Computed values

| Crystal | Space group | Case | Theory | Remark | Highest zone-center phonon [cm⁻¹] | experiment |
|---|---|---|---|---|---|---|
| Ga2AlAs3 | P3m1 | +3.6% biaxial strain in the (0001) plane, other dimensions held | PET-OMat-S (machine-learned potential) | without LO-TO splitting | 341 | - |
| tetragonal In<sub>2</sub>ScGaN<sub>4</sub> | I4/mmm, tetragonal | at 8 GPa | PET-OMAD-S (machine-learned potential) | without LO-TO splitting | 616 | - |
| orthorhombic Sn<sub>2</sub>Cd<sub>2</sub>SSe<sub>3</sub> | Pmm2, orthorhombic | - | MACE-MPA-0 (machine-learned potential) | without LO-TO splitting | 168 | - |
| rhombohedral barium bismuth oxide | R-3, rhombohedral | +0.8% uniaxial strain along [0001] | r2SCAN | without LO-TO splitting | 514 | unstrained BaBiO3 (breathing-distorted perovskite, C2/m): highest zone-centre phonon = 565 cm⁻¹ (Raman scattering) |
| MgZr3N | Pmmm | - | MACE-MPA-0 (machine-learned potential) | without LO-TO splitting | 456 | - |
| tetragonal Ni<sub>2</sub>Pd<sub>2</sub>GeSi | P4mm, tetragonal | - | HSE06 | without LO-TO splitting | 408 | - |
| cubic Cd<sub>4</sub>SiGeO<sub>8</sub> | F-43m, cubic | - | PBEsol | without LO-TO splitting | 769 | - |
| Ba4P2FBr | P2/m | - | r2SCAN | without LO-TO splitting | 242 | - |
| Zn2SnSiO6 | R3 | +3.6% biaxial strain in the (11-20) plane, other dimensions held | r2SCAN | without LO-TO splitting | 695 | - |
| rhombohedral PbCaTe<sub>2</sub> | R-3m, rhombohedral | - | PBEsol | without LO-TO splitting | 176 | - |
| monoclinic GaNaAs | C2/m, monoclinic | -3% biaxial strain in the (001) plane, other dimensions held | B3LYP | without LO-TO splitting | 278 | - |
| tetragonal La<sub>2</sub>AsS | P4/mmm, tetragonal | - | PBEsol | without LO-TO splitting | 228 | - |
| hexagonal NiZrP | P-6m2, hexagonal | - | PBEsol | without LO-TO splitting | 442 | - |
| Sc2HfPd | P4/mmm | - | PBEsol | without LO-TO splitting | 230 | - |
| monoclinic Al<sub>2</sub>Ag<sub>2</sub>SeS<sub>3</sub> | C2, monoclinic | - | r2SCAN | without LO-TO splitting | 438 | - |
| monoclinic RuCo<sub>2</sub>VTa<sub>2</sub> | C2/m, monoclinic | - | MACE-MPA-0 (machine-learned potential) | without LO-TO splitting | 295 | - |